Simulation summary

| Formula | Space group | Case | expt. | Functional | Remark | Result |
|---|---|---|---|---|---|---|
| MnV11N6H2 | Imm2, no. 44 | - | - | r2SCAN | - | maximum local magnetic moment 2.72 μ_B; μ0M 0.01 T; magnitude of the spin polarisation of the Fermi-level density of states 5 % |
| aluminium orthophosphate | C2/m, no. 12 | - | AlPO4 (P3221): electronic permittivity 2.32 (in the basal plane, optical value quoted from Weber's handbook) | r2SCAN | - | electronic part of the relative permittivity at the r²SCAN level 2.13 |
| lithium alanate | Pban, no. 50 | - | - | r2SCAN | - | net spin moment 0.00 μB per atom |
| tantalum carbide (Ta3C2) | R-3m, no. 166 | - | - | r2SCAN | - | volume 12.7 Å³ per atom |
| chromium(II) pyrophosphate | C2/m, no. 12 | - | - | r2SCAN+U | - | net spin moment 0.00 μB per atom |
| magnesium iron oxide (MgFe4O7) | C2/c, no. 15 | - | - | HSE06 | - | volume 12.8 Å³ per atom |
| barium cuprate | Cmcm, no. 63 | - | - | HSE06 | - | volume 18.0 Å³ per atom |
| CaFeN2 | Fdd2 | double counting: following, bands: pbesol, kelvin: 600 | - | PBEsol+DMFT at 600 K | - | DMFT magnetic-ion character of the band-edge states (lesser of the two edge values, 0 if there is no gap or a broad band defines it) 0.00 % |
| Mn-Pd-Ga compound Mn13Pd7Ga | Imm2, no. 44 | - | - | r2SCAN | - | volume 14.7 Å³ per atom |
| copper molybdenum sulfide (Cu2Mo2S5) | P-1, no. 2 | - | - | r2SCAN+rVV10 | - | volumetric mass density 5.20 g/cm3; decomposition energy ΔEd (compound minus competing phases) 33 meV atom⁻¹; cohesive energy 4.66 eV/atom; total DOS at the Fermi energy 0.08 per eV per atom |
| In2Ge3Sb2 | R-3m, no. 166 | - | - | r2SCAN+rVV10 | - | net spin moment 0.00 μB per atom |
| CsCuPo3Se | P212121, no. 19 | - | - | r2SCAN+rVV10 | - | volume 34.4 Å³ per atom |
| diindium trisulfide | Immm, no. 71 | - | In2S3 (β, I41/amd): band gap 2.1 eV (indirect) | r2SCAN+rVV10 | - | calculated band gap 0.95 eV |
| gallium tantalum telluride (Ga2TaTe5) | P21/m, no. 11 | - | - | r2SCAN+rVV10 | the magnetic order is undecided | net spin moment 0.03 μB per atom |
| gadolinium copper oxide (GdCu3O3) | P2/c, no. 13 | - | - | r2SCAN | - | formation energy per atom -1.62 eV/atom |
| MgPdCu | P21/m | - | - | r2SCAN | - | volume 14.3 Å³ per atom |